r²SCAN run on orthorhombic Ga6AsSb5 [Pmm2] finished: lowest optical phonon at the zone centre (negative if imaginary) = 46.23 cm⁻¹, mean lattice thermal conductivity at 300 K = 21.93 W/(m K), mean lattice thermal conductivity at 300 K with a single isotope of each element = 22.31 W/(m K)
PET-OMat-S (machine-learned potential) run on tetragonal Pt3Cu [I4/mmm] finished: formation energy = -0.09 eV per atom
HSE run on tetragonal Ca2AuMg [P4/mmm] finished: formation energy = -0.34 eV per atom
WC run on 3R β-CuCNS [R3m] finished: volume = 17.0 Å³ per atom [experiment: CuCNS (Pbca): volume 16.53 Å³/atom (diffraction)]
BLYP run on cubic RuRh2In [Fm-3m] finished: density of states within about 0.2 eV of the Fermi level = 1.530 states/eV per atom, mean Fermi velocity = 1.644 10⁵ m/s, spin polarisation near the Fermi level = -53.62 %, largest spin moment on one atom = 1.622 μB
GW (G0W0 from HSE06) run on rhombohedral CdAlSbSe [R3m] finished: calculated band gap = 1.58 eV
HSE run on triclinic Mg2AsP7 [P1], +2% biaxial strain in (001), no Poisson relaxation finished: mean distance to the nearest neighbour = 2.295 Å, shortest distance from As to its first shell of neighbours = 2.305 Å, longest distance from As to its first shell of neighbours = 2.311 Å
GW (G0W0 from HSE06) run on BN [Fmm2], at 1 GPa finished: calculated band gap = 5.28 eV [experiment: BN (hexagonal, P63/mmc) at ambient pressure: band gap 6.4 eV (approximate)]